Calculated properties

Calculations on SnGe₃ [P4̄m2] with PBEsol yield a density of states within about 0.2 eV of the Fermi level of 0.059 states/eV per atom.
With PET-OMat-S (machine-learned potential), we obtain for Ti₇ZrN₄ [Amm2] (+1.6% uniaxial strain along [100]) a volume of 13 Å³/atom.
With vdW-DF2, we obtain for ZnTe [P6422] a formation energy of -0.4 eV/atom. Experiment gives ZnTe (F-43m) a formation enthalpy of -119 kJ/mol (at 298 K).
Calculations on Zn₃SeTe₂ [C222] (+1.5% biaxial strain in the (001) plane, other dimensions held) with PBEsol yield an energy relative to the unstrained cell of 3.507 meV/atom and a mean in-plane stress, positive in tension of 1.875 GPa.
With r²SCAN+rVV10, we obtain for Li₂TeS₄ [I4̄2m] (remark: doubtful: two programs disagree under rev-vdW-DF2) a lattice constant c of 8.368 Å.
Calculations on Al₇Cu₂Pt₅ [Cmmm] (-0.8% biaxial strain in the (001) plane) with r2SCAN yield a calculated band gap of 0.0 eV.
With r2SCAN, we obtain for Ga₃Ir₄FeLa₂ [P4̄m2] (remark: not the ground state) a density of states within about 0.2 eV of the Fermi level of 0.597 states/eV per atom, a spin polarisation near the Fermi level of -36.18 %, a shear modulus (Hill average) of 39.02 GPa, a Young's modulus (Hill average) of 107.3 GPa, an elastic constant C11 of 188.9 GPa and an elastic constant C12 of 111.9 GPa.
Calculations on CuAu-ordered Ga₂PAs [P4̄m2] (+2% biaxial strain in the (001) plane, other dimensions held) with HSE06@PBE yield a calculated band gap of 1.5 eV. In experiments on unstrained GaP0.5As0.5 (alloy, F-43m), the band gap is 2.05 eV.
Calculations on Si₃C₂Ge [C222] (at 9 GPa) with LDA yield a density of states within about 0.4 eV of the Fermi level of 0.108 states/eV per atom.
Calculations on Sc2CoIn [P4/mmm] with LDA (remark: doubtful) yield a bulk modulus of 99 GPa.
Calculations on PbSi5 [Fmm2] (-2% uniaxial strain along [100]) with PBEsol yield a density of states within about 0.4 eV of the Fermi level of 0.170 states/eV per atom, an energy relative to the unstrained cell of 2.769 meV/atom and a uniaxial stress, positive in tension of -1.655 GPa.
Calculations on TaHf₂Se₆ [R3̄] (+0.8% biaxial strain in the (0001) plane) with HSE06+D3(BJ) yield a density of states within about 0.2 eV of the Fermi level of 0.332 states/eV per atom.
With MACE-MPA-0 (machine-learned potential), we obtain for NaGaGeO4 [I-4] a formation energy of -2.0 eV/atom.
With SevenNet-l3i5 (machine-learned potential), we obtain for B19 PtTi [Pmma] a volume of 16 Å³/atom. Experimentally, PtTi (Pm-3m) has a volume of 16.26 Å³/atom (diffraction).
With MACE-MPA-0 (machine-learned potential), we obtain for Pb₂ScLiO₆ [P3̄1m] a volume of 13 Å³/atom.
With vdW-DF, we obtain for Al₃PAs₂ [P3̄m1] a formation energy of -0.3 eV/atom.
Calculations on Sn₃Si₂ [R3m] (-0.8% uniaxial strain along [11-20]) with r2SCAN yield an energy relative to the unstrained cell of 0.311 meV/atom and a uniaxial stress, positive in tension of -0.590 GPa.
Calculations on TiSnF₆ [Fm3̄m] with optB86b-vdW (remark: doubtful) yield an electron effective mass of 4.87 m_e.
Calculations on rock salt TaC [Fm3̄m] with GW (G0W0 from PBEsol) yield a calculated band gap of 0.0 eV.
Calculations on TaYN₂O [P4mm] (at 10 GPa) with r2SCAN yield a calculated smallest direct gap of 1.587 eV. Experimentally, TaYN2O (alloy, Pnma) at ambient pressure has a band gap of 2.1 eV (diffuse reflectance).
Calculations on FeTa₆P₂ [P6̄2m] with PBEsol+DMFT yield a largest lasting moment of a d shell in the paramagnet of 0.187 μB, a largest instantaneous moment of a d shell of 1.731 μB and a mass enhancement of the quasiparticles of 1.060.
Calculations on Pt₅Rh [Cmmm] with r2SCAN yield a formation energy of 0.0 eV/atom.
Calculations on AlInAuCuTe₄ [I4̄] (+1.6% biaxial strain in the (110) plane) with PBEsol yield a volume of 30 Å³/atom.
With LDA, we obtain for Ga₂CuPdCa [I4̄m2] (at 10 GPa) a density of states within about 0.2 eV of the Fermi level of 0.490 states/eV per atom.
Calculations on PdIr₃Sc₂Si₄ [P4̄m2] with HSE06 yield a density of states within about 0.2 eV of the Fermi level of 0.290 states/eV per atom.
With PBEsol+SOC, we obtain for SnLuO [P4/nmm] a density of states within about 0.2 eV of the Fermi level of 0.195 states/eV per atom.
Calculations on CoPt3Ni4 [Imm2] (+2% biaxial strain in the (100) plane) with PBEsol yield a magnetic moment of 0.7 μB/atom.
Calculations on Ca₃La₆BC₂Ga₃ [C2/m] (on the lattice of Ca3La6BC2Sn3) with r2SCAN yield a density of states within about 0.4 eV of the Fermi level of 0.941 states/eV per atom.
Calculations on PtCoMnV [Pmmm] with PBEsol (remark: doubtful) yield a magnetic moment of 0.3 μB/atom.
Calculations on Ba₄PTe₂Br [I4/mmm] with PET-OMAD-S+D3(BJ) (machine-learned potential) yield an elastic constant C44 of 10.09 GPa, a Poisson's ratio (Hill average) of 0.270, a longitudinal speed of sound in a polycrystal of 3.357 km/s, a transverse speed of sound in a polycrystal of 1.886 km/s and an elastic Debye temperature of 186.4 K.
With r²SCAN+rVV10, we obtain for C₁₀H₄F₂O₂Te [Pnma] a volume of 12 Å³/atom.
Calculations on WMo2TiSe8 [P3m1] (+3.6% uniaxial strain along [11-20]) with BEEF-vdW yield a volume of 23 Å³/atom.